[G₀W₀@r²SCAN] Sn5Sb6 [R-3m], start: r²SCAN: lifetime of electrons at 2 eV by G0W0 = 12.9 fs, inelastic mean free path of electrons at 2 eV by G0W0 = 15.7 nm, lifetime of holes at 2 eV by G0W0 = 7.4 fs, inelastic mean free path of holes at 2 eV by G0W0 = 6.0 nm, inelastic mean free path of electrons at 5 eV by G0W0 = 2.6 nm
[PBEsol+DMFT at 600 K] Mn₇Ti₂O₁₈ [C2/m], double counting: following, kelvin: 600: magnetic ions' share of the states at the poorer edge of the gap by DMFT, taken as 0 if there is no gap or a wide band sets it = 55 %
[r2SCAN meta-GGA] Hf₆CN₅ [C2/m]: spread of the superconducting gap over the Fermi surface in r2SCAN = 51 %, coherence length without defects in r2SCAN = 195 nm, London penetration depth without defects in r2SCAN = 38 nm, product of λ and the phonons' mean square energy in r2SCAN = 983 meV², logarithmic mean energy of the phonons that couple in r2SCAN = 27.1 meV, depairing current density without defects = 35 MA/cm²
[r2SCAN meta-GGA] Mg₄HfN₄ [P1̄]: shear modulus = 62 GPa, Young's modulus = 157 GPa
[r2SCAN meta-GGA] NaSn₂S₄ [R3̄m]: formation energy = -0.65 eV per atom
[AMSET without the carriers' screening of phonons (r²SCAN's bands fitted to HSE06's, with spin-orbit coupling)] CsKSn2Sb2 [P3m1], temperature: 300, bands: hse06, carriers: electrons, doping: 19: mobility of electrons at 300 K by AMSET = 1068 cm²/(V s), mobility of electrons at 300 K by AMSET along the second-best axis = 1241 cm²/(V s), share of polar phonons in the pure crystal's scattering of electrons at 300 K = 94 %, rate at which polar phonons scatter electrons in the pure crystal at 300 K = 13.7 per ps, mobility with 10¹⁹ electrons per cm³ at 300 K by AMSET = 378 cm²/(V s), conductivity with 10¹⁹ electrons per cm³ at 300 K by AMSET = 606 S/cm
[r²SCAN+rVV10] BaCa₆Mg₃Sn₂Si₆O₂₄ [P3̄]: density = 4.04 g/cm³, cohesive energy = 6.06 eV/atom
[HSE06 hybrid DFT] Cu₁₂Ti₄SiO₁₆ [I23]: theoretical band gap = 3.34 eV
[r²SCAN+rVV10] Na2SnBrCl3 [Imm2]: shear modulus = 10 GPa, Young's modulus = 27 GPa
[HSE06 hybrid DFT] ordered Zr₀.₅Ti₀.₅O₂ [P2/c]: theoretical least direct gap = 4.43 eV; vs lab value: Zr0.5Ti0.5O2 (alloy, Pbcn): band gap 3.65 eV (diffuse reflectance at room temperature)
[r2SCAN meta-GGA] RuOsIr₄Zn₂Ga₄Ge₄ (102) surface [Pnn2] (remark: may be polar): surface energy = 1.77 J/m²
[r²SCAN's bands fitted to HSE06's (with spin-orbit coupling)] Co₃RhSn₃Ge₃Te₆ [R3]: band gap of the bands used, in HSE06 with spin-orbit coupling = 0.83 eV
[PBE0] AcZrNbO₆ [Pna2₁]: theoretical band gap = 5.72 eV
[r2SCAN meta-GGA] normal spinel MgIn₂O₄: density = 5.90 g/cm³, energy above competing phases = 39 meV/atom, cohesive energy = 4.69 eV/atom
[HSE06 hybrid DFT] BaGe₂P₂ [P4₂mc]: theoretical band gap = 1.24 eV
[r2SCAN meta-GGA] Ta2Zn3Al14Ge [R-3m]: chroma C* = 2, yellowness b* = 2, least plasma energy over polarisations = 2.96 eV, plasmonic quality −ε1/ε2 at 633 nm = 1.37, contrast of the reflectance between polarisations at 633 nm = 2 points, mean ε2 of the transitions between bands from 800 to 2500 nm = 125.2
[r²SCAN+rVV10] Nd2MgTiO6 [P21/c], (111) surface (remark: 4f levels left out): ionization energy = 6.39 eV
[Boltzmann equation in PET-MAD, on a structure that the potential relaxed and DFT didn't] GaRhO₃ [P6₃/mmc], temperature: 300: share of the lattice thermal conductivity that is tunnelling between modes at 300 K by the Boltzmann equation in a learned potential = 0.25 %, share of the heat-carrying phonons' scattering that is by four-phonon collisions at 300 K by the Boltzmann equation in a learned potential = 4.8 %, free path beyond which half of the heat is carried at 300 K by the Boltzmann equation in a learned potential = 152.5 nm, lattice thermal conductivity along a at 300 K by the Boltzmann equation in a learned potential = 65.74 W/(m K), lattice thermal conductivity along b at 300 K by the Boltzmann equation in a learned potential = 65.74 W/(m K), lattice thermal conductivity along c at 300 K by the Boltzmann equation in a learned potential = 34.02 W/(m K)
[r2SCAN meta-GGA] TiV₁₀RuSi₄ [I4̄2m]: bulk modulus = 206 GPa
[HSE06 hybrid DFT] Ag₂CdSnSe₄ [I4̄]: theoretical least direct gap = 0.88 eV
[r2SCAN meta-GGA] TaNb₂Sn [Cmcm]: magnetic moment = 0.00 μB per atom
[Boltzmann equation in PET-OMat, on a structure that the potential relaxed and DFT didn't] KBa₃Ce₃PaAs₈ [R3̄m], temperature: 300: mean lattice thermal conductivity at 300 K by the Boltzmann equation in a learned potential = 3.47 W/(m K), lattice thermal conductivity in its best direction at 300 K by the Boltzmann equation in a learned potential = 4.13 W/(m K), lattice thermal conductivity in its worst direction at 300 K by the Boltzmann equation in a learned potential = 3.15 W/(m K), ratio of the best direction's lattice thermal conductivity to the worst's at 300 K by the Boltzmann equation in a learned potential = 1.31, mean lattice thermal conductivity with one isotope of each element at 300 K by the Boltzmann equation in a learned potential = 3.49 W/(m K), mean width of the phonons, as a share of their frequency, at 300 K by the Boltzmann equation in a learned potential = 0.85 %
[r2SCAN meta-GGA] HfTa₂₃C₁₂ [P3m1]: formation energy = -0.70 eV per atom
[HSE06 hybrid DFT] Nd2WO6 [P212121] (remark: 4f levels left out): theoretical band gap = 4.83 eV
[r²SCANh] YBeTaO5 [C2/c]: theoretical least direct gap = 5.20 eV, theoretical band gap with spin-orbit coupling = 5.15 eV, density = 6.57 g/cm³, energy above competing phases = 102 meV/atom
[HSE06 hybrid DFT] CaAgBi [P6₃mc]: theoretical least direct gap = 0.17 eV
[r²SCAN+rVV10] AlNOF₄ [P4bm]: volume = 10.9 Å³ per atom
[r2SCAN meta-GGA] BeGeN₂ [Pmc2₁]: lattice thermal conductivity in its best direction at 300 K by the Boltzmann equation in r2SCAN = 116.08 W/(m K)
[HSE06 hybrid DFT] GeAs [Pbam]: volume = 27.3 Å³ per atom
[r2SCAN meta-GGA] FeNiB2 [P21/m], (101) surface: surface energy = 2.27 J/m²
[r²SCAN+U] Ba₄Sr₄PbFe₄Sn₂O₁₆Cl₆ [P4̄m2]: magnetic moment = 0.00 μB per atom
[r2SCAN meta-GGA] Ba₃Ti₃O₆(BO₃)₂ (0001) surface [P6̄2m]: surface energy = 0.75 J/m²